Computed values

| Compound | Space group | System | Functional | Result | experiment |
|---|---|---|---|---|---|
| monoclinic MnSi₂P₄ | Cm, #8 | double counting: fixed, bands: pbesol, kelvin: 600 | PBEsol+DMFT at 600 K with a fixed double counting, paramagnetic | Eg (DMFT, paramagnetic) 0.0 eV; DMFT mass enhancement 2.03; DMFT-calculated electronic heat capacity coefficient per f.u. 30.4 mJ/(mol K²); maximum persistent local magnetic moment along one axis in the paramagnetic state (DMFT) 0.98 μ_B; maximum DMFT instantaneous local moment √⟨m_z²⟩ 2.00 μ_B | - |
| tetragonal MoFe₃Al₆Si₂ | P4/mmm, #123 | - | r²SCAN | magnetic moment per atom 0.00 μB per atom | - |
| monoclinic AlTa₃N₆ | Cm, #8 | - | r²SCAN | density 8.44 g/cc; decomposition energy ΔEd (compound minus competing phases) 140 meV per atom; E_coh 6.82 eV atom⁻¹ | - |
| NbV2S | Cmcm | - | r²SCAN | formation energy -0.63 eV atom⁻¹ | - |
| CuSO4 | C2/c | - | r2SCAN+U | mean atomic volume 11.3 Å³/atom | CuSO4 (Pnma): volume = 11.27 Å³/atom (100 K, diffraction) |
| monoclinic SnTeO₄ | P2₁/c, #14 | - | the learned potential PET-MAD, at its own relaxed structure and not DFT's | MLIP-relaxed volume 15.46 Å³/atom; MLIP formation energy (MLIP-relaxed structures) -1.332 eV atom⁻¹; formation energy with respect to competing phases, with relaxations and energies from the same ML interatomic potential 115 meV per atom | - |
| P2Se3 | P21/c | - | diffusion Monte Carlo on cohesion (with LDA's fixed nodes) | DMC cohesive energy 2.93 eV atom⁻¹ | - |
| tetragonal MgAl₂Se₄(110) surface | I4̄, #82 | - | r2SCAN+rVV10 | VBM depth below vacuum 6.49 eV | - |
| trigonal SrLa | P3̄, #147 | - | r²SCAN | magnetic moment per atom 0.02 μB per atom | - |
| tetragonal ZrSnGeO₆ | P4₂nm, #102 | - | r2SCAN+U+rVV10 | formation energy -2.50 eV atom⁻¹ | - |
| monoclinic Mg₂TaO₄ | Cm, #8 | - | r²SCAN | mean atomic volume 11.3 Å³/atom | - |
| monoclinic Ga₃C | C2, #5 | - | r²SCAN | formation energy 0.03 eV atom⁻¹ | - |